DFT results

Task: estimate the r²SCAN result for AuNi2 (#147).
Answer: volume 12.9 Å3/atom

Q: What does r²SCAN give for Al2Cu3Nd4Ca4O16 (#139)?
A: The volume is 12.0 Å3/atom.

Task: estimate the r²SCAN result for byströmite (MgSb2O6).
Answer: volume 11.2 Å3/atom
In the lab, MgSb2O6 (P42/mnm) shows a volume of 10.97 Å³/atom (diffraction).

Task: estimate the r²SCAN result for Ge2B2O7 (#5).
Answer: volume 11.8 Å3/atom

Q: What does r²SCAN give for Ta3GaN6 (#141)?
A: The volume is 12.4 Å3/atom.

Q: What does r2SCAN+rVV10 give for SnZn4O5 (#31)?
A: The volume is 13.2 Å3/atom.

Q: What does r²SCAN give for Sc3Sr3Sb4 (#83)?
A: The volume is 31.1 Å3/atom.

Q: What does r²SCAN give for ZrTa2O7 (Cm)?
A: The volume is 14.2 Å3/atom.

Q: What does r2SCAN+rVV10 give for PtGaTaTe5 (C2/m)?
A: The volume is 27.5 Å3/atom.

Q: What does r²SCAN give for Hf5C2 (#194)?
A: The volume is 17.3 Å3/atom.

Q: What does r2SCAN+rVV10 give for GaLaTe3 (#2)?
A: The volume is 31.6 Å3/atom.

Q: What does r2SCAN+U give for Fe2Ni3Mg6O12 (#12)?
A: The volume is 9.6 Å3/atom.